Computed values

| crystal | space group | case | functional | remark | result | measured |
|---|---|---|---|---|---|---|
| β-niobium oxide phosphate | #14 | - | r2SCAN | - | mean atomic volume 14.3 Å^3/atom | volume = 14.10 Å³/atom (diffraction) |
| Ac₂Ba₂GeSe₂S | #51 | - | r²SCAN+rVV10 | - | shear modulus of elasticity 30 GPa; modulus of elasticity 75 GPa | - |
| Sn₂BaO₅ | #63 | (0 1 0) surface | r2SCAN | - | ionisation energy I at the semilocal level 3.71 eV; electron affinity χ from a semilocal functional 1.59 eV | - |
| BeLa₂B₇ | #62 | (1 1 0) surface | r²SCAN+rVV10 | - | specific surface energy 2.28 J m-2 | - |
| KTmZrSe4 | P-1 | - | HSE06 | 4f levels left out | theoretical smallest valence-to-conduction band separation at the same k-point 1.95 eV | - |
| LaSr₄AsSe₄ | #84 | - | r²SCAN+rVV10 | - | ρ 4.83 g/cm3; E_hull (compound itself excluded from the hull) 18 meV atom⁻¹; cohesive energy 4.85 eV per atom | - |
| Pb₂SiO₅ | #15 | - | r2SCAN | - | ρ 7.75 g/cm3; E_hull (compound itself excluded from the hull) 44 meV atom⁻¹; cohesive energy 4.86 eV per atom | - |
| Ti2CS2 | P-3m1 | - | r2SCAN | - | shear modulus of elasticity 27 GPa; modulus of elasticity 68 GPa | - |
| SnWO₄ (tin(II) tungstate) | #60 | - | r²SCAN+rVV10 | - | ρ 6.87 g/cm3; E_hull (compound itself excluded from the hull) 101 meV atom⁻¹; cohesive energy 5.85 eV per atom | - |
| Zr₂ScN₃ | #62 | - | r2SCAN | - | mean atomic volume 11.8 Å^3/atom | - |
| Bi₅La₃O₈I₄Br₄ | #35 | - | r²SCAN+rVV10 | - | B_0 37 GPa | - |
| TiO(SO4) | Pnma | - | HSE06 | - | theoretical smallest valence-to-conduction band separation at the same k-point 5.06 eV; ρ 3.06 g/cm3; E_hull (compound itself excluded from the hull) 26 meV atom⁻¹ | TiO(SO4) (phase not stated): density = 2.96 g/cm³ |